{"formula": "PtCu3", "sg": "Pm-3m", "xc": "r2SCAN-L", "D(E) averaged from about 0.2 eV below to about 0.2 eV above EF [states/eV per atom]": 0.465, "mean Fermi velocity ⟨vF⟩ [10⁵ m/s]": 5.752}
{"formula": "MgCuP", "sg": "P63mc, hexagonal", "xc": "PBEsol", "hole effective mass (harmonic mean over directions) [m0]": 0.201, "Hill shear modulus [GPa]": 44.19, "Young's modulus (Voigt–Reuss–Hill average) [GPa]": 115.1, "relative total energy (F-43m phase taken as zero) [meV atom⁻¹]": -45.03, "Poisson's ratio from the Hill-averaged bulk and shear moduli": 0.302}
{"formula": "Na2GeN2", "sg": "I4/mmm", "xc": "PET-OMat-S (machine-learned potential)", "formation enthalpy [eV atom⁻¹]": 0.1}
{"formula": "ZnO", "sg": "P3m1, trigonal", "case": "(0001) biaxial strain, ε = +1.2%", "xc": "Tersoff (force field)", "average volume per atom [Å³/atom]": 12, "measured": "unstrained ZnO (P63mc): volume 11.80 Å³/atom (diffraction)"}
{"formula": "LaPdGeO", "sg": "P4/nmm, tetragonal", "xc": "rev-vdW-DF2", "average volume per atom [Å³/atom]": 18}
{"formula": "Sc2AsPO6", "sg": "R3m, rhombohedral", "xc": "HSE06+BSE", "electron–hole binding energy of the lowest direct excitonic state [eV]": 0.987, "E_opt (first bright exciton) [eV]": 4.052, "index of refraction at 589 nm (excitons included)": 2.060}
{"formula": "Hg7S5Se2", "sg": "R3m, rhombohedral", "xc": "PET-OMAD-S (machine-learned potential)", "single-crystal elastic constant C44 [GPa]": 11.57, "Poisson's ratio from the Hill-averaged bulk and shear moduli": 0.386, "isotropic aggregate VP [km s⁻¹]": 3.057, "isotropic aggregate VS [km s⁻¹]": 1.317, "Debye temperature ΘD from the average sound velocity [K]": 149.0}
{"formula": "TiTaV2Ge2", "sg": "P4mm, tetragonal", "xc": "LAK", "formation enthalpy [eV atom⁻¹]": -0.5}
{"formula": "TaCu", "sg": "Cmmm, orthorhombic", "case": "in the TaAl lattice", "xc": "OFR2", "D(E) averaged from about 0.2 eV below to about 0.2 eV above EF [states/eV per atom]": 0.884, "mean Fermi velocity ⟨vF⟩ [10⁵ m/s]": 5.086}
{"formula": "TaVPd10", "sg": "C2/m, monoclinic", "xc": "PET-OMat-S (machine-learned potential)", "average volume per atom [Å³/atom]": 15}
{"formula": "CsYIn2I4Br2", "sg": "P1, triclinic", "case": "uniaxially strained by -1% along [001]", "xc": "r2SCAN", "uniaxial stress σ (positive in tension) [GPa]": -0.062}
{"formula": "CuScS2", "sg": "I-42d", "xc": "PBEsol", "remark": "without LO-TO splitting", "highest phonon wavenumber at q = 0 (without LO–TO splitting) [cm⁻¹]": 366}
{"formula": "Rb4ZnSb2", "sg": "R-3m, rhombohedral", "xc": "PBEsol", "formation enthalpy [eV atom⁻¹]": -0.4}
{"formula": "L12 TiAl3", "xc": "HSE12s", "theoretical Eg [eV]": 0.0, "measured": "TiAl3 (phase not stated): band gap 0 eV (metallic, no gap)"}
{"formula": "BaPt4Al", "sg": "F-43m, cubic", "xc": "r2SCAN", "remark": "without LO-TO splitting", "highest phonon wavenumber at q = 0 (without LO–TO splitting) [cm⁻¹]": 207}
{"formula": "In3GaAlAs5", "sg": "R3m, rhombohedral", "xc": "r2SCAN", "hole effective mass (harmonic mean over directions) [m0]": 0.085}